Computed values

With PBE+U, we obtain for monoclinic CdMn3V4O12 (space group C2/m) a total magnetic moment per atom of 0.2 μB per atom.
Calculations on monoclinic AgCrS2 (space group C2/m) (+1.2% biaxial strain in the (001) plane) with AM05 yield a total magnetic moment per atom of 0.0 μB per atom.
With r2SCAN, we obtain for trigonal MnCoTe2 (space group P-3m1) a total magnetic moment per atom of 1.5 μB per atom.
With WC, we obtain for monoclinic Cu2TaCo3 (space group Cm) a total magnetic moment per atom of 0.4 μB per atom.
Calculations on tetragonal SrCeAlO4 (space group I4mm) with HSE03 yield a total magnetic moment per atom of 0.1 μB per atom.
Calculations on WVSe2Te2 (space group P3m1) with PBE yield a total magnetic moment per atom of 0.1 μB per atom.
With PBE, we obtain for cubic ZnMn2Te4 (space group Fd-3m) a total magnetic moment per atom of 1.1 μB per atom.
Calculations on rhombohedral Cr2O3 (space group R-3c) (+1% biaxial strain in the (10-10) plane) with r2SCAN yield a total magnetic moment per atom of 0.0 μB per atom.
Calculations on orthorhombic TiCoCu2 (space group Pmmm) (+1.5% uniaxial strain along [100]) with SCAN (remark: doubtful) yield a total magnetic moment per atom of 0.1 μB per atom.
Calculations on tetragonal Ba2ZrRuO6 (space group P4/mmm) with r2SCAN yield a total magnetic moment per atom of 0.2 μB per atom.
Calculations on orthorhombic MnFeNi2 (space group Pmmm) (-2% biaxial strain in the (001) plane) with AM05 yield a total magnetic moment per atom of 0.0 μB per atom.
Calculations on hexagonal Ru2Co3Cu5 (space group P-6m2) with WC yield a total magnetic moment per atom of 0.4 μB per atom.
Calculations on cubic K2AgFeF6 (space group Fm-3m) with PBEsol (remark: not the ground state) yield a total magnetic moment per atom of 0.5 μB per atom.
With PBEsol, we obtain for tetragonal LaCo2As2 (space group I4/mmm) a total magnetic moment per atom of 0.3 μB per atom. When it is measured, the net moment is 0.176 μB/atom (with 1.98 Co atoms per formula unit, at 10 K, from the magnetisation in a field, on a polycrystal).
With PBE, we obtain for La4PdCoO8 (space group C2/m) a total magnetic moment per atom of 0.2 μB per atom.
With r2SCAN, we obtain for tetragonal HfCrC2 (space group P4/mmm) (remark: not the ground state) a total magnetic moment per atom of 0.5 μB per atom.
With r2SCAN+rVV10, we obtain for H2CoO2 (space group P-3m1) (-0.8% biaxial strain in the (0001) plane) a total magnetic moment per atom of 0.6 μB per atom.
Calculations on hexagonal GdFe2Ga9 (space group P6/mmm) with PBE+U yield a total magnetic moment per atom of 0.6 μB per atom.
Calculations on Mn3CuAs2 (space group P4mm) (+1.2% uniaxial strain along [110]) with PBEsol yield a total magnetic moment per atom of 1.1 μB per atom.
With r2SCAN, we obtain for cubic La2NiTiO6 (space group Fm-3m) (remark: not the ground state) a total magnetic moment per atom of 0.2 μB per atom.
Calculations on ilmenite-type MnSnO3 (-0.75% uniaxial strain along [1-100]) with PBEsol yield a total magnetic moment per atom of 0.0 μB per atom.
With SCAN, we obtain for orthorhombic MnFePtCo5 (space group Pmmm) (+2% uniaxial strain along [010], other dimensions held) a total magnetic moment per atom of 2.0 μB per atom.
With PBEsol, we obtain for MnFeCo (space group I4mm) (+2% uniaxial strain along [100]) a total magnetic moment per atom of 2.1 μB per atom.
With PBE, we obtain for Cs3NiCl5 (space group I4/mcm) a total magnetic moment per atom of 0.2 μB per atom.